Task: estimate the LAK result for Sn substituting for Ge in Hf3Ge2 (P4/mbm) (1 in 12).
Answer: density of states within about 0.4 eV of the Fermi energy 0.540 states/eV per atom

Q: What does DFT-PBEsol give for hexagonal NaSnP(11-20) surface (No. 186) (3.9 Å film)?
A: The EA is 2.75 eV.

Q: What does optB88-vdW give for the (001) surface of FeNi2 (P2/m) (18.1 Å film)?
A: The density of states within about 0.2 eV of the Fermi energy is 0.972 states/eV per atom, the electron spin polarization in an energy window around E_F is -66.34 % and the max. atomic spin moment m_s is 2.868 μB.

Q: What does DFT-PBE give for tetragonal In2GaP3(100) surface (No. 119) (8.1 Å film)?
A: The EA is 3.90 eV.

Q: What does PET-MAD-S 1.6 (machine-learned potential) give for matlockite-type BaFCl (P4/nmm)?
A: The elastic stiffness constant C44 is 19.73 GPa, the Poisson's ratio from the Hill-averaged bulk and shear moduli is 0.308, the polycrystalline longitudinal sound velocity is 3.969 km/s, the S-wave velocity of the polycrystalline material is 2.092 km/s and the elastic Debye temperature θ_D is 243.3 K.
In experiments on it, the C44 is 20.4 GPa (sound velocities).

Q: What does DFT-r2SCAN give for neutral silicon on the germanium site (Si_Ge) (site 3 of 8) in trigonal Ge2Si (No. 156) (36-atom cell, Si-rich) (remark: doubtful: it includes the strain energy of another functional's geometry)?
A: The formation energy E_f is 0.10 eV.

Q: What does DFT-PBE give for monoclinic KFeSe2(001) surface (No. 15) (10.4 Å film) (remark: not the ground state)?
A: The vacuum work function is 4.54 eV.

Task: estimate the DFT-PBEsol result for trigonal Ga2AlAsSb2 (No. 156).
Answer: cell volume per atom 26.9 Å^3/atom